DFT results

## Ba₃Hf₂O₇ (I4/mmm), barium-site calcium (9-fold site), 1/6 substitution
DFT-r2SCAN results
lattice constant a: 4.151 Å
lattice constant c: 21.43 Å
change in volume per atom: -2.061 %

## Ta₃Sn (Pm3̄n), tin-site beryllium, 1/8 substitution
DFT-r2SCAN results
lattice constant a: 5.269 Å
mean distance from the doped site to its 12 nearest neighbours: 2.841 Å
change in volume per atom: -1.323 %

## InGa₇AsSb₇ (R3m)
DFT-PBEsol results
lattice constant a: 4.319 Å
lattice constant c: 84.77 Å

## MnFeAl4 (P4/mmm), Ni substituting for Mn, 1 in 4
DFT-PBEsol results
lattice constant a: 2.996 Å
lattice constant c: 8.488 Å
mean distance from the doped site to its 8 nearest neighbours: 2.491 Å
change in volume per atom: -0.245 %

## SrNi₄O₈ (R3̄m), nickel-site rhodium (site 1 of 2), 1/8 substitution
DFT-PBEsol results
lattice constant a: 5.706 Å
lattice constant c: 17.56 Å
mean distance from the doped site to its 6 nearest neighbours: 1.979 Å
change in volume per atom: 1.870 %

## Ba₂Cu₄AsSb₃ (C222), antimony-site lead (4-fold site), 1/9 substitution
DFT-r2SCAN results
lattice constant a: 6.563 Å
lattice constant b: 6.553 Å
lattice constant c: 10.64 Å
mean distance from the doped site to its 4 nearest neighbours: 2.720 Å
change in volume per atom: 0.568 %

## Ga₃SiCN₃ (Pm)
DFT-r2SCAN results
lattice constant a: 5.148 Å
lattice constant b: 3.149 Å
lattice constant c: 5.464 Å
density: 5.462 g/cm³
mean distance to the nearest neighbour: 1.872 Å
β of the conventional cell: 90.34 °

## MgGeAs₂ (I4̄2d), magnesium-site ruthenium, 1/10 substitution
DFT-r2SCAN results
lattice constant a: 5.926 Å
lattice constant c: 11.15 Å
mean distance from the doped site to its 4 nearest neighbours: 2.376 Å
change in volume per atom: -0.725 %

## Sc₂C (P3̄m1), scandium-site titanium, 1/18 substitution
DFT-r2SCAN results
lattice constant a: 3.306 Å
lattice constant c: 5.623 Å
mean distance from the doped site to its 3 nearest neighbours: 2.086 Å
change in volume per atom: -1.656 %

## Fr₂NiCl₆ (Fm3̄m)
DFT-HSE06 results
lattice constant a: 10.57 Å
density: 4.034 g/cm³
mean distance to the nearest neighbour: 2.564 Å
shortest distance between two atoms: 2.222 Å

## Ti3Pt (Pm-3n), Al substituting for Ti, 1 in 24
DFT-r2SCAN results
lattice constant a: 5.019 Å
mean distance from the doped site to its 14 nearest neighbours: 2.911 Å
change in volume per atom: -0.245 %

## Ta₉Co₂S₆ (P6̄2m)
DFT-r2SCAN results
lattice constant a: 10.22 Å
lattice constant c: 3.344 Å

## IrSnS₄ (C2/m)
r²SCAN+D3(BJ) results
lattice constant a: 11.00 Å
lattice constant b: 3.574 Å
lattice constant c: 6.307 Å
density: 5.998 g/cm³
mean distance to the nearest neighbour: 2.395 Å
β of the conventional cell: 101.3 °

## Fe₂NiTe₂ (Ibam)
r²SCAN+D3(BJ) results
lattice constant a: 6.094 Å
lattice constant b: 14.04 Å
lattice constant c: 4.709 Å
density: 7.018 g/cm³
mean distance to the nearest neighbour: 2.480 Å
mean spacing of the layers: 7.018 Å

## ZrNiAl (P6̄2m)
DFT-r2SCAN results
lattice constant a: 6.837 Å
lattice constant c: 3.518 Å
density: 6.188 g/cm³
mean distance to the nearest neighbour: 2.571 Å
shortest distance between two atoms: 2.436 Å
measured: a = 6.915 Å (X-ray diffraction)

## Cs₂AgVS₄ (Fddd)
DFT-HSE06 results
lattice constant a: 5.888 Å
lattice constant b: 14.26 Å
lattice constant c: 24.66 Å
density: 3.546 g/cm³
mean distance to the nearest neighbour: 2.545 Å
shortest distance between two atoms: 2.155 Å
measured: a = 5.846, b = 13.943, c = 24.241 Å (diffraction, on the paper's own axes)